DFT results

We ran r2SCAN+rVV10 on AgAlTeS (Cc) and found that its effective mass of electrons at an angle of 26° to the normal of the ab plane is 0.18 m_e, its me* (26° from [100]) is 0.20 m_e and its effective mass of electrons along the crystallographic b axis is 0.20 m_e. When Zr4GeP (P4/mcc) is calculated with r²SCAN (remark: metallic, and in good metals electrons carry most of the heat), the bulk-to-shear modulus ratio is 1.40, the longitudinal speed of sound is 6.23 km s⁻¹, the transverse acoustic velocity is 3.77 km s⁻¹, the mean sound velocity vm is 4.17 km s⁻¹, the Debye temperature is 463 K and the κ_min is 1.1 W m⁻¹ K⁻¹. We ran r2SCAN + spin-orbit coupling on CsAg3Cd4F12 (Im-3) and found that its energy separation between the VBM and the split-off band is 0.001 eV, its valence-band spin splitting Δv is 0.00 meV, its VB spin-splitting coefficient α is 0.00 eV Å, its conduction-band spin splitting is 0.00 meV and its coefficient α of the linear-in-k spin splitting in the conduction band is 0.00 eV Å. We ran r²SCAN on Ni3In (Pmmn) and found that its formation energy per atom is -0.04 eV/atom. Measurements on Ni3In (P63/mmc) find a formation enthalpy of -46.93 kJ/mol (298.15 K, experimental value quoted from Schmid). When LiMnAlO4 (Imma) is calculated with r2SCAN+U, the conduction-band effective mass is 1.60 m_e. When C15H15IN2O4 (Cc) is calculated with r2SCAN+rVV10, the Vzz(I) is 108 ×10²¹ V/m², the EFG asymmetry parameter η at the I site is 0.05, the magnitude of the I quadrupole coupling constant is 1797 MHz and the maximum iodine nuclear quadrupole resonance (NQR) frequency is 539 MHz. We ran r²SCAN on Cu3Ag2In8 (Cmmm) and found that its average net Bader charge per Cu atom is -0.30 e, its average net Bader charge per Ag atom is -0.52 e and its average net Bader charge per In atom is 0.24 e. We ran r2SCAN+rVV10 on KSbTeSe (P3m1) and found that its formation energy per atom is -0.68 eV/atom. We ran r²SCAN on V3PdPt12 (P4/mmm) and found that its vanadium 3d density of states at the Fermi energy per eV per vanadium atom is 1.35, its palladium 4d density of states at the Fermi energy per eV per palladium atom is 0.78 and its platinum 5d density of states at the Fermi energy per eV per platinum atom is 0.85. We ran r2SCAN+rVV10 on CsRbZn2Sb2 (P-3m1) and found that its Vzz(Cs) is -10.1 ×10²¹ V/m², its EFG asymmetry parameter η at the Cs site is 0.00, its magnitude of the Cs quadrupole coupling constant is 0.836 MHz, its maximum cesium nuclear quadrupole resonance (NQR) frequency is 0.179 MHz, its Vzz(Rb) is -3.00 ×10²¹ V/m² and its EFG asymmetry parameter η at the Rb site is 0.00. We ran r²SCAN on MoNi12Zn3 (P4/mmm) and found that its incompressibility is 207 GPa. We ran r2SCAN+rVV10 on RaICl (Pnma) and found that its Vzz(Ra) is 5.33 ×10²¹ V/m², its EFG asymmetry parameter η at the Ra site is 0.44, its Vzz(I) is -6.40 ×10²¹ V/m², its EFG asymmetry parameter η at the I site is 0.06, its magnitude of the I quadrupole coupling constant is 106 MHz and its maximum iodine nuclear quadrupole resonance (NQR) frequency is 31.9 MHz. When Pd6BiTe (P4/mmm) is calculated with r²SCAN, the first-neighbor distance r(Pd–Bi) is 2.88 angstrom, the first-neighbor distance r(Pd–Pd) is 2.88 angstrom and the first-neighbor distance r(Pd–Te) is 2.88 angstrom. When Cu12Al3Ge (P4/mmm) is calculated with r²SCAN, the σ_abs/V for a small spherical nanoparticle in water at λ = 400–700 nm is 25 μm²/μm³ and the σ_abs/V for a small spherical nanoparticle in water at λ = 700–1350 nm is 2.0 μm²/μm³. When C7H5BrO2 (P2_1/c) is calculated with r2SCAN+rVV10, the first-neighbor distance r(H–O) is 0.98 angstrom, the first-neighbor distance r(C–H) is 1.08 angstrom, the first-neighbor distance r(C–O) is 1.22 angstrom, the first-neighbor distance r(C–C) is 1.39 angstrom and the first-neighbor distance r(C–Br) is 1.90 angstrom. When Ge3As2Te6 (R3m) is calculated with r2SCAN+rVV10, the average volume of germanium atoms by Bader partitioning is 20.8 Å³, the average volume of arsenic atoms by Bader partitioning is 21.0 Å³ and the average volume of tellurium atoms by Bader partitioning is 33.1 Å³. When Ni3OF5 (P2/m) is calculated with r2SCAN+U, the average net Bader charge per Ni atom is 1.51 e, the average net Bader charge per O atom is -0.77 e and the average net Bader charge per F atom is -0.75 e. When CeNiGe (P6_3/mmc) is calculated with r²SCAN, the 5d-projected electron count per Ce site in the occupied bands is 2.4, the occupied Ce 5d band center relative to the valence band maximum is -2.48 eV, the 4f-projected electron count per Ce site in the occupied bands is 1.1, the occupied Ce 4f band center relative to the valence band maximum is -0.66 eV, the 3d-projected electron count per Ni site in the occupied bands is 8.8 and the occupied Ni 3d band center relative to the valence band maximum is -1.85 eV. We ran r2SCAN+U on Li4AgCrCl8 (Cmmm) and found that its Vzz(Li) is 0.016 ×10²¹ V/m², its EFG asymmetry parameter η at the Li site is 0.51, its magnitude of the Li quadrupole coupling constant is 0.016 MHz, its maximum lithium nuclear quadrupole resonance (NQR) frequency is 0.008 MHz, its Vzz(Ag) is 3.25 ×10²¹ V/m² and its EFG asymmetry parameter η at the Ag site is 0.12. When Nb5Pd (Cmmm) is calculated with r²SCAN, the ωp is 5.12 eV, the root-mean-square Fermi velocity is 4.81 ×10⁵ m/s, the ρ·λ is 9.65 ×10⁻¹⁶ Ω m², the ωp,min is 4.91 eV, the max. plasma freq. is 5.29 eV and the ρλ product along the best axis is 8.84 ×10⁻¹⁶ Ω m². We ran r2SCAN+rVV10 shifted to the HSE06 gap on CuHP2O6 (C2/c) and found that its n (λ = 589 nm, E at 31° to c) is 1.69, its refractive index along the b axis at 589 nm is 1.69 and its index of refraction at 12° to the a-axis for a wavelength of 589 nm is 1.72. We ran r2SCAN+rVV10 on Cs3SnPS7 (P-1) and found that its average net Bader charge per Cs atom is 0.83 e, its average net Bader charge per Sn atom is 1.55 e, its average net Bader charge per P atom is 1.69 e and its average net Bader charge per S atom is -0.82 e. We ran r²SCAN on SmMoO4Cl (C2/m) and found that its bulk-to-shear modulus ratio is 3.65, its longitudinal speed of sound is 4.77 km s⁻¹, its transverse acoustic velocity is 2.14 km s⁻¹, its mean sound velocity vm is 2.41 km s⁻¹, its Debye temperature is 273 K and its κ_min is 0.73 W m⁻¹ K⁻¹. We ran r²SCAN on Ca3Ir(CN)3 (P6_3/m) and found that its bulk-to-shear modulus ratio is 2.99, its longitudinal speed of sound is 5.12 km s⁻¹, its transverse acoustic velocity is 2.46 km s⁻¹, its mean sound velocity vm is 2.77 km s⁻¹, its Debye temperature is 326 K and its κ_min is 0.88 W m⁻¹ K⁻¹. When C10H10N2NaO4ReS2 (P-1) is calculated with r2SCAN+rVV10, the C45 is 2.1 GPa, the C46 is -0.1 GPa and the C56 is -0.3 GPa. When Mn17Fe12 (I-43m) is calculated with r²SCAN, the net magnetic moment μ is 0.21 μB per atom. When Tl3PrDy2Te6 (C2/m) is calculated with r2SCAN+rVV10, the formation energy per atom is -1.24 eV/atom. When Ag5VS4F2 (Amm2) is calculated with r²SCAN, the shear modulus is 6.6 GPa, the Young modulus is 19.2 GPa, the Poisson's ratio is 0.45, the ρ is 5.49 g/cm3, the bulk modulus is 57.7 GPa and the universal elastic anisotropy (AU) is 4.8. When K2PbCdO4 (P2/m) is calculated with r²SCAN, the first-neighbor distance r(Pb–O) is 2.15 angstrom, the first-neighbor distance r(Cd–O) is 2.35 angstrom and the first-neighbor distance r(K–O) is 2.65 angstrom. We ran r2SCAN+U on double perovskite BaYMn2O6 (C2/m) and found that its density of states at the Fermi level is 0.12 per eV per atom. When MgSnSb (P2_1/m) is calculated with r2SCAN+rVV10, the real part of the relative permittivity at 633 nm is 12 and the imaginary part of the dielectric function at 633 nm is 15. We ran r²SCAN on HT-YbPdSb and found that its Vzz(Pd) is 3.58 ×10²¹ V/m², its EFG asymmetry parameter η at the Pd site is 0.10, its magnitude of the Pd quadrupole coupling constant is 57.1 MHz, its maximum palladium nuclear quadrupole resonance (NQR) frequency is 17.1 MHz, its Vzz(Sb) is 8.83 ×10²¹ V/m² and its EFG asymmetry parameter η at the Sb site is 0.26.